Computed values

## Sr2ScNbO6 in P21/c
DFT-r2SCAN results
density: 5.19 g/cm³
energy above competing phases: -64 meV/atom
cohesive energy: 6.53 eV/atom

## LaAlTeO6 in P312
DFT-HSE06 results
energy of formation: -2.45 eV/atom

## CsGaTe2 in C2/c
DFT-HSE06 results
computed least direct gap: 2.38 eV

## tetragonal LiCuS in P4<sub>2</sub>/mmc
r²SCAN+rVV10 results
volume: 16.9 Å³/atom

## trigonal Cs<sub>3</sub>Mo<sub>2</sub>Cl<sub>9</sub> in P-3m1
r²SCAN+U+rVV10 results
volume: 28.7 Å³/atom
experiment: Cs3Mo2Cl9 (P63/mmc): volume = 29.37 Å³/atom (diffraction)

## Pb3Fe2F10 in Immm
DFT-r2SCAN results
largest atomic moment: 3.51 μB
magnetisation: 0.00 T
lead of parallel spins over the best other order: -2 meV per magnetic atom

## orthorhombic ScRhGe in Pnma
DFT-r2SCAN results
volume: 16.6 Å³/atom

## tetragonal K<sub>2</sub>PdBr<sub>4</sub> in P4/mmm
DFT-r2SCAN results
electronic permittivity by r2SCAN: 3.07

## trigonal Na<sub>3</sub>NiFe<sub>5</sub>F<sub>18</sub> in P321
r²SCAN+U results
remark: the magnetic order is undecided
net moment: 0.19 μB/atom

## cubic HfCoSn in F-43m
DFT-r2SCAN results
net moment: 0.00 μB/atom

## orthorhombic MnZn<sub>2</sub>As<sub>2</sub> in Pmmn
DFT-HSE06 results
largest atomic moment: 4.23 μB
magnetisation: 0.00 T

## PbSe in Cmcm
r²SCAN+rVV10 results
density: 8.36 g/cm³
energy above competing phases: 35 meV/atom
cohesive energy: 3.54 eV/atom
experiment: PbSe (Fm-3m): cohesive energy = 523 kJ/mol (heats of formation); PbSe (halite, Fm-3m): density = 8275 kg/m³, or 8.275 g/cm³

## Ag3Bi2Te3I3 in P31m
r²SCAN+D4 results
volume: 35.3 Å³/atom

## orthorhombic HfNi<sub>3</sub>H<sub>4</sub> in Pmn2<sub>1</sub>
DFT-r2SCAN results
energy of formation: -0.25 eV/atom

## trigonal Sc<sub>3</sub>Hf<sub>6</sub>Co<sub>2</sub>Ni<sub>6</sub> in P-31m
DFT-r2SCAN results
net moment: 0.00 μB/atom

## tetragonal MnIr<sub>2</sub>Al<sub>4</sub> in I4<sub>1</sub>/amd
DFT-r2SCAN results
density: 8.71 g/cm³
energy above competing phases: 22 meV/atom
cohesive energy: 5.38 eV/atom
states at Fermi level: 0.39 per eV per atom

## orthorhombic KCaZr<sub>2</sub>F<sub>11</sub> in Immm
DFT-r2SCAN results
energy of formation: -3.97 eV/atom

## Mg3NbB6 in R3m
DFT-r2SCAN results
energy of formation: -0.35 eV/atom

## monoclinic Mn<sub>3</sub>O<sub>5</sub> in P2/c, double counting: fixed, kelvin: 600
PBEsol+DMFT at 600 K with a fixed double counting results
magnetic ions' share of the states at the poorer edge of the gap by DMFT, taken as 0 if there is no gap or a wide band sets it: 0.0 %

## trigonal Mg<sub>2</sub>Ga<sub>2</sub>S<sub>5</sub> in P-3m1
vdW-DF3-opt2 results
volume: 20.1 Å³/atom

## chalcopyrite MgSiAs2 in I-42d
DFT-r2SCAN results
net moment: 0.00 μB/atom

## orthorhombic K<sub>2</sub>AgAs in Cmcm
DFT-HSE06 results
computed band gap: 1.81 eV

## triclinic CsTlSn<sub>2</sub>Se<sub>6</sub> in P1
HSEsol results
volume: 32.3 Å³/atom

## RaBa2Cl6 in I4/mmm
r²SCAN0 results
computed least direct gap: 7.84 eV
density: 3.91 g/cm³
energy above competing phases: 2 meV/atom

## trigonal EuIBr in P3m1
r²SCAN+rVV10 results
volume: 39.2 Å³/atom
experiment: EuIBr (Pnma): volume = 32.41 Å³/atom (293 K, diffraction)

## rhombohedral CdInGaS<sub>4</sub> in R3m
r²SCAN+rVV10 results
shear modulus: 17 GPa
Young's modulus: 44 GPa

## cubic SnNH in P2<sub>1</sub>3
DFT-HSE06 results
computed band gap: 2.29 eV

## LaAgAu in Pnma
DFT-PBEsol results
volume: 23.2 Å³/atom

## Na13Hg5 in P-3m1
DFT-PBE results
volume: 28.6 Å³/atom

## orthorhombic Ce<sub>4</sub>Ni<sub>3</sub>Pt in Pmm2
DFT-r2SCAN results
energy of formation: -0.48 eV/atom

## K2TlBi in Fm-3m
DFT-r2SCAN results
net moment: 0.00 μB/atom

## Bi2B3O6(PO4) in P1
DFT-r2SCAN results
net moment: 0.00 μB/atom